First-principles data

- Co$_{3}$Ag$_{2}$Cu$_{3}$ (P3m1): DFT-r2SCAN lattice constant a 2.620 Å, c 17.29 Å, crystal density 9.426 g cm⁻³, average nearest-neighbor distance 2.528 Å
- MoPtAl$_{2}$ (P4/mmm): DFT-r2SCAN cell volume per atom 15 Å³/atom
- AgZn2AlS2O2 (Fmm2): DFT-PBEsol Voigt–Reuss–Hill shear modulus 24.67 GPa, Young's modulus (Voigt–Reuss–Hill average) 68.01 GPa, max. Γ phonon freq. (computed cell) 696.7 cm^-1, excess enthalpy over a mechanical mixture of I$\bar{4}$2m AgZn$_{2}$AlS$_{4}$ and I$\bar{4}$2m AgZn$_{2}$AlO$_{4}$ 57.98 meV per atom, ν (Hill average) 0.378, isotropic aggregate V$_{P}$ 5.120 km s⁻¹
- BiSb$_{3}$S$_{4}$Te$_{2}$ (Cm), +2% uniaxial strain along [010], other dimensions held: MS0 calculated direct gap E$_{g}$,dir 0.703 eV
- SrTe (P6$_{3}$/mmc), at 6 GPa: DFT-HSE06 (remark: without LO-TO splitting) highest-frequency Γ mode without LO–TO splitting 187 cm^-1
- RbK4CuSb2 (No. 166): PBEsol+D4+SOC m$_{h}$* (harmonic average over directions) 0.755 m_e, Voigt–Reuss–Hill shear modulus 5.68 GPa, Young's modulus (Voigt–Reuss–Hill average) 15.40 GPa, elastic constant C$_{11}$ 34.75 GPa, elastic constant C$_{12}$ 12.82 GPa
- WPt$_{2}$Ni (P4/mmm): DFT-HSE06 net spin moment 0.5 μB/atom
- ordered Na$_{0.5}$Li$_{1.5}$Te (P$\bar{4}$m2): DFT-HSE06 calculated direct gap E$_{g}$,dir 3.367 eV
- Al$_{3}$PAs$_{2}$ (I$\bar{4}$m2): HSEsol calculated band gap 2.0 eV
- CuSiO$_{3}$ (Pmma), -1% biaxial strain in the (001) plane: HSE06+D3(BJ) (remark: not the ground state) calculated band gap 3.8 eV; vs measured: unstrained CuSiO3 (dehydrated dioptase, R-3): band gap = 3.52 eV (powder, 300 K, UV-VIS reflectance)
- Cu2ZnICl3 (Cm): DFT-r2SCAN ε(0) 6
- PdF$_{4}$ (Fdd2), +2.4% biaxial strain in the (001) plane, other dimensions held: r2SCAN+D3(BJ)-ATM (remark: without LO-TO splitting) highest-frequency Γ mode without LO–TO splitting 666 cm^-1
- Sc$_{4}$InGaC$_{2}$ (P$\bar{6}$m2): DFT-HSE06 near-Fermi-level density of states (DOS, window half-width ≈ 0.2 eV) 0.248 states/eV per atom
- RbLiGa$_{2}$S$_{4}$ (I$\bar{4}$): DFT (LDA) calculated band gap 2.3 eV
- HfCrPt$_{4}$ (Pmmm), on the lattice of HfMoPt4: DFT-PBEsol average nearest-neighbor distance 2.750 Å, avg. NN distance at the Cr site (12 neighbors) 2.774 Å
- Cs$_{6}$OTe$_{2}$ (P$\bar{3}$m1): DFT-PBEsol ε(0) 12
- HfSn$_{4}$Se$_{9}$Te (P3m1), on the lattice of HfPt4Se9Te: r2SCAN+rVV10 average nearest-neighbor distance 2.665 Å, avg. NN distance at the Sn site (6 neighbors) 2.660 Å
- Ti$_{8}$Mo$_{2}$NiPd (I4/mmm): DFT-r2SCAN cell volume per atom 16 Å³/atom
- Zn$_{3}$SiAl (P6$_{3}$mc): DFT-PBEsol (remark: doubtful: the k-mesh, or the interpolation on it, may be too coarse) near-Fermi-level density of states (DOS, window half-width ≈ 0.2 eV) 0.256 states/eV per atom
- TaNbWSi6 (P2): DFT-HSE06 ΔH$_{f}$ -0.5 eV per atom
- TaMoInC (P-6m2): DFT-r2SCAN ΔH$_{f}$ -0.3 eV per atom
- Mg2AlGa3O8 (R-3m), +3% shear strain between [11-20] and [1-100]: DFT-HSE06 calculated band gap 5.4 eV
- Nb2V3Al (R-3m), -2.4% biaxial strain in the (11-20) plane: HSE12s cell volume per atom 15 Å³/atom
- LaYZnGa (Imm2): DFT-HSE06 cell volume per atom 25 Å³/atom
- Ca$_{2}$PtRh$_{3}$ (R$\bar{3}$m): DFT-PBEsol wavenumber of the lowest-lying optical phonon at the Brillouin zone centre (negative if imaginary) 90.57 cm^-1, ab-plane electron-phonon resistivity at 300 K 28.40 μΩ·cm, phonon-limited resistivity along the c axis at 300 K 21.16 μΩ·cm, λ 0.484, electron MFP at 300 K 6.484 nm
- Ca2PtSe (R-3m): DFT-HSE06 calculated band gap 1.4 eV
- rock-salt InAs, +2% biaxial strain in the (001) plane: DFT-PBEsol (remark: without LO-TO splitting) highest-frequency Γ mode without LO–TO splitting 140 cm^-1; vs measured: unstrained InAs (F-43m): highest zone-centre phonon = 215 cm⁻¹ (polycrystal, far-infrared reflectivity)
- Na2PbGeTe2Se2 (Fmm2): PET-MAD-S 1.6 (machine-learned potential) (remark: doubtful: it relaxed to a cell whose proportions differ from the given one's by over 8%) max. Γ phonon freq. (computed cell) 255.4 cm^-1, excess enthalpy over a mechanical mixture of Cm Na$_{2}$PbGeSe$_{4}$ and Cm Na$_{2}$PbGeTe$_{4}$ -1.193 meV per atom
- BaPdAs$_{2}$ (Cmcm): DFT-HSE06 ΔH$_{f}$ -0.9 eV per atom
- CoAu$_{3}$ (R$\bar{3}$m): DFT (LDA) net spin moment 0.4 μB/atom
- MoCo$_{2}$B$_{2}$ (I4/mmm): DFT-HSE06 calculated band gap 0.0 eV
- HfSn2O6 (P-31m), -1.2% uniaxial strain along [0001]: DFT (LDA) (remark: without LO-TO splitting) highest-frequency Γ mode without LO–TO splitting 726 cm^-1